First-principles data

compound	space group	case	theory	remark	work function Φ [eV]	observed
GST124 (10-11)	R-3m	7.6 Å film	DFT-LDA	-	4.82	-
ordered PtSe1.5Te0.5	P3m1	2D form, 2 layers	PBE+D3(BJ)	doubtful	4.75	-
InSn2 (100)	P2_1	8.9 Å film	DFT (PBEsol)	-	3.93	-
RuNiGe2 (010)	Pmn2_1	11.2 Å film	MS2	-	4.52	-
niobium phosphide (110)	I4_1md	4.7 Å film	r2SCAN meta-GGA	-	4.61	-
Cu3Ti-type Cu3Sn (100)	-	6.4 Å film	DFT (PBEsol)	-	4.66	-
CoAuInBi	Pmn21	(010) surface, 7.1 Å film	DFT (PBEsol)	-	4.27	-
VNbC2	P4/mmm	(110) surface, 6.5 Å film	DFT (PBEsol)	-	3.86	-
CuSnO2	P4mm	2D form, 2 layers	PBE+D3(BJ)	-	5.09	-
ZrTaSnS6	Cm	sheet, 1 layer	PBE+D3(BJ)	-	5.54	-
cobalt (111)	Fd-3m	13.2 Å film	r²SCAN+rVV10	-	5.07	Co (P63/mmc): work function = 5 eV (UPS)
PtPdSi2	Pmn21	(010) surface, 5.6 Å film	DFT (PBEsol)	-	5.05	-
CuS2	Pa-3	(001) surface, 5.8 Å film	r²SCAN+D4	-	5.47	-
ZrMoP2 (010)	Imm2	6.8 Å film	DFT (PBEsol)	-	4.56	-
B2 AlNi (110)	-	10.2 Å film	DFT (PBE)	-	4.76	work function = 4.8 eV (single crystal, (110) face)
hexagonal tungsten disilicide (0001)	P6_422	11.1 Å film	r²SCAN+D3(BJ)	-	4.20	WSi2 (I4/mmm): work function = 4.62 eV
SrHfRu4Si4 (010)	C2/m	4.1 Å film	optB88-vdW	-	4.36	-
CoNiCu	I4mm	(110) surface, 7.0 Å film	DFT (PBEsol)	-	4.84	-
CaF2-type cobalt disilicide (111)	-	18.4 Å film	r2SCAN meta-GGA	-	5.25	CoSi2 (Fm-3m): work function = 4.4 eV
carbon	-	point defect B_C in a sheet, 1.85% B	DFT-LDA	doubtful: the k-mesh, or the interpolation on it, may be too coarse	5.23	-
AgCuAl3 (11-20)	P3m1	6.3 Å film	DFT (PBEsol)	-	4.56	-
ε-titanium monoxide (10-10)	-	11.4 Å film	DFT (PBE)	-	3.08	TiO (phase not stated): work function = 4.7 eV (photoemission spectroscopy)
BiSbTe3	-	I substituting for Te (next to 1 Bi and 2 Sb) in a sheet, 1 in 12	DFT (PBE)	doubtful	4.31	-
Cu3Au-type PtNi3 (111)	-	6.3 Å film	DFT-LDA	-	5.32	-
ZrSeTe	P3m1	2D form, 1 layer	PBE+D3(BJ)	-	4.92	-
PtNiSi2 (010)	Pmc2_1	5.9 Å film	DFT-LDA	-	4.83	-
HfSTe	P3m1	2D form, 5 layers	PBE+D3(BJ)	doubtful	4.80	-
NbWS4	Pmmn	2D form, 2 layers	DFT (PBE)	-	5.97	-
ordered Sn0.5Ge0.5Se2	P2/m	2D form, 2 layers	rev-vdW-DF2	-	5.87	-
ordered Zr0.5Ti0.5N (10-10)	R-3m	4.5 Å film	DFT (PBE)	-	3.92	-
IrCoAl2	Fm-3m	(110) surface, 12.4 Å film	DFT-LDA	-	5.02	-
Fe4Ni	-	thin (001)-oriented layer, about 7 Å thick	DFT (PBE)	-	3.82	-